Calculated properties

Experiment gives Se (P3121) a mean surface energy of 0.291 J/m² (sessile drop). When a (10-10)-oriented surface of trigonal selenium [P3121] is calculated with r2SCAN+rVV10, the surface energy σ is 0.19 J/m².
When a (2 0 1)-oriented surface of Sc2Pt [Pnma] is calculated with r2SCAN, the surface energy σ is 1.42 J/m².
Measurements on HfGeTe4 (Cmc21) find a volume of 29.03 Å³/atom (290 K, diffraction). We ran rev-vdW-DF2 on HfGeTe4 [Cmc21] and found that its average volume per atom is 29.4 Å^3/atom.
We ran r2SCAN+U on a (2 1 0)-oriented surface of Mg2MnF6 [P42/mnm] and found that its surface energy σ is 0.82 J/m².
When VFeCoGe (alloy, Im-3m) is measured, the saturation moment per atom is 0.4481 μB (100 K, magnetization isotherm to 3 T). When VFeCoGe [F-43m] is calculated with r2SCAN, the maximum on-site magnetic moment is 1.21 μ_B, the μ_0M is 0.50 T, the abs(P(E_F)) is 90 % and the energy gain of the FM state over the most stable alternative spin configuration is 15 meV per magnetic atom.
We ran HSE06 on NaLuTi2O6 [Pmn21] and found that its calculated band gap E_g is 4.10 eV.
When Li2SiSe3 [Cmc21] is calculated with HSE06, the calculated band gap E_g is 3.28 eV.
We ran r2SCAN on Hf4BN3 [Pm-3m] and found that its K_0 is 251 GPa.
When YMn4Al8 [I4/mmm] is calculated with r2SCAN, the elastic shear modulus is 83 GPa and the Young's modulus is 193 GPa.
When ReCoBe [Imma] is calculated with r2SCAN, the maximum on-site magnetic moment is 0.96 μ_B, the μ_0M is 0.33 T, the abs(P(E_F)) is 54 % and the energy gain of the FM state over the most stable alternative spin configuration is 5 meV per magnetic atom.
We ran r2SCAN on a (3 2 1)-oriented surface of DyV2Ga4 [I4/mmm] and found that its surface energy σ is 1.55 J/m².
When ScTiVO4 [P4122] is calculated with r2SCAN+U, the D_calc is 4.23 g/cm3 and the energy relative to competing phases is 59 meV/atom.